Calculated properties

With SevenNet-0 (machine-learned potential), we obtain for TiNbCoAl3 [Amm2] (remark: doubtful: it relaxed to a cell whose proportions differ from the given one's by over 8%) a cell volume per atom of 15.0 Å^3/atom.
Calculations on PbHgSe2 [Cm] with LDA yield a cell volume per atom of 26.9 Å^3/atom.
Calculations on Ga5B2N7 [R3m] with PET-OMat-S (machine-learned potential) yield a cell volume per atom of 10.1 Å^3/atom.
In experiments on NiAl (Pm-3m), the volume is 11.96 Å³/atom (diffraction). With PBE, we obtain for B2 nickel monoaluminide [Pm-3m] a cell volume per atom of 12.1 Å^3/atom.
With PBEsol, we obtain for BaSrFeBiO6 [F-43m] a cell volume per atom of 13.7 Å^3/atom.
Calculations on NaZnHCl2 [Pmmm] with LDA yield a cell volume per atom of 16.1 Å^3/atom.
Experimentally, unstrained PbS (Fm-3m) has a volume of 26.15 Å³/atom (diffraction). With PBE, we obtain for galena (lead sulphide) ((001) in-plane biaxial strain of -0.5%) a cell volume per atom of 26.9 Å^3/atom.
With LDA, we obtain for LiMg2Pt [Fm-3m] ((111) in-plane biaxial strain of -1%) a cell volume per atom of 15.3 Å^3/atom.
Calculations on FeAl6 [Cmcm] with MACE-MPA-0 (machine-learned potential) yield a cell volume per atom of 14.8 Å^3/atom.
In experiments on ScPt (Pm-3m), the volume is 17.45 Å³/atom (diffraction). With SevenNet-0 (machine-learned potential), we obtain for CsCl-type ScPt a cell volume per atom of 18.1 Å^3/atom.
Calculations on Cs2LiCoF6 [R-3m] (-1% biaxial strain in the (0001) plane) with SevenNet-0 (machine-learned potential) yield a cell volume per atom of 15.9 Å^3/atom.
As measured, AgIn2 (I4/mcm) has a volume of 22.17 Å³/atom (diffraction). With PBE, we obtain for AgIn2 [I4/mcm] a cell volume per atom of 25.0 Å^3/atom.
In experiments on unstrained CuInO2 (R-3m), the volume is 13.60 Å³/atom (diffraction). Calculations on 3R-copper indium oxide ((11-20) in-plane biaxial strain of -1.6%) with PBEsol+D3 yield a cell volume per atom of 13.5 Å^3/atom.
Calculations on ordered TiS0.25Se1.75 [P3m1] with rev-vdW-DF2 yield a cell volume per atom of 21.5 Å^3/atom.
Calculations on Hf3Ir [P6_3/mmc] (pressurized to 5 GPa) with PET-MAD-S 1.6 (machine-learned potential) yield a cell volume per atom of 18.7 Å^3/atom.
With MACE-MPA-0 (machine-learned potential), we obtain for ordered NiGe0.25Si0.75 [Pm] ((001) in-plane biaxial strain of +0.8%) a cell volume per atom of 12.6 Å^3/atom.
Calculations on Sn2TeS [P4/mmm] with PBEsol yield a cell volume per atom of 27.7 Å^3/atom.
With PET-MAD-S 1.6 (machine-learned potential), we obtain for Cu2GePSb [P4mm] a cell volume per atom of 18.8 Å^3/atom.
Calculations on titanium monosilicide [Cmmm] ((001) in-plane biaxial strain of +3%) with PBEsol yield a cell volume per atom of 14.7 Å^3/atom.
Calculations on InBN2 [Cm] (+3% strain applied along the [010] axis) with PBEsol yield a cell volume per atom of 11.5 Å^3/atom.
Calculations on Ga2AlP3 [P3m1] with SevenNet-0 (machine-learned potential) yield a cell volume per atom of 20.9 Å^3/atom.
Calculations on TaNb2N3 [Amm2] (-1.5% strain applied along the [100] axis) with PBEsol yield a cell volume per atom of 10.5 Å^3/atom.
With MACE-MPA-0 (machine-learned potential), we obtain for SrFe2PbO6 [P4/mmm] (pressurized to 2 GPa) a cell volume per atom of 12.1 Å^3/atom.
With LDA, we obtain for ordered Mg0.5Cd0.5Te [R3m] a cell volume per atom of 32.4 Å^3/atom.